First-principles data

We ran PBEsol on Mn2FeCo [Amm2] and found that its volume is 10 Å³/atom.
When Cs2NbI6 [Fm-3m] is calculated with PET-OMAD-S (machine-learned potential), the volume is 40 Å³/atom.
When Zr2SSe3 [Pm] is calculated with rev-vdW-DF2, the volume is 25 Å³/atom.
When Sr2TeSeV4O16 [C2/m] is calculated with SevenNet-0 (machine-learned potential), the volume is 16 Å³/atom.
We ran PBEsol on Na3Sc3Ga2N6 [P-6] and found that its volume is 13 Å³/atom.
We ran PET-OMat-S (machine-learned potential) on Pb$_{2}$SnSTe$_{2}$ [I4/mmm] (at 4.5 GPa) and found that its volume is 30 Å³/atom.
We ran r²SCAN on YTiPt6 [P4/mmm] and found that its volume is 16 Å³/atom.
When Nb$_{3}$Ir [Pm$\bar{3}$n] (-0.5% uniaxial strain along [111]) is calculated with r²SCAN, the volume is 17 Å³/atom. In experiments on unstrained Nb3Ir (Pm-3n), the volume is 16.92 Å³/atom (diffraction).
When NbCo3Ge2 [P63/mmc] is calculated with AM05, the volume is 12 Å³/atom.
We ran r²SCAN on BaZnPb2 [I4/mmm] (+1% uniaxial strain along [110]) and found that its volume is 30 Å³/atom.
When Fe$_{3}$Pt$_{2}$Ni [C2/m] (at 6 GPa) is calculated with PBEsol, the volume is 12 Å³/atom.
When CaAl$_{2}$Te$_{4}$ [I422] is calculated with B1WC, the volume is 30 Å³/atom.
When Ba$_{2}$IrCuO$_{6}$ [Fm$\bar{3}$m] is calculated with LDA, the volume is 13 Å³/atom.
When Sn$_{9}$Si$_{7}$ [P3m1] (-0.75% biaxial strain in the (0001) plane) is calculated with PBEsol, the volume is 27 Å³/atom.
When RuCo$_{2}$NiSi$_{2}$ [P3m1] is calculated with GAM, the volume is 11 Å³/atom.
We ran SevenNet-0 (machine-learned potential) on MgSc2SiO6 [P-6m2] and found that its volume is 11 Å³/atom.
When VFe$_{4}$AlSi$_{2}$ [R3m] (R3m order with 50% unlike pairs) is calculated with r²SCAN, the volume is 11 Å³/atom.
We ran r²SCAN on Hf$_{3}$InP [Cmcm] and found that its volume is 21 Å³/atom.
When argutite (germanium dioxide) is calculated with PET-OMat-S (machine-learned potential), the volume is 10 Å³/atom. In the lab, it shows a volume of 9.26 Å³/atom (diffraction).
When BaCoZnAl [R3m] (+4.5% biaxial strain in the (11-20) plane) is calculated with PBEsol, the volume is 23 Å³/atom.
When ZnTe [R3m] is calculated with TM, the volume is 28 Å³/atom. When ZnTe (F-43m) is measured, the volume is 28.08 Å³/atom (diffraction).
When HfZr$_{2}$TaTe$_{8}$ [C2/m] is calculated with rev-vdW-DF2, the volume is 29 Å³/atom.
When L10 NiFe [P4/mmm] is calculated with PET-OMat-S (machine-learned potential), the volume is 11 Å³/atom. In experiments on it, the volume is 11.49 Å³/atom (diffraction).
When IrGe [Pnma] (at 3 GPa) is calculated with PBEsol, the volume is 15 Å³/atom. As measured, IrGe (Pnma) at ambient pressure has a volume of 15.37 Å³/atom (diffraction).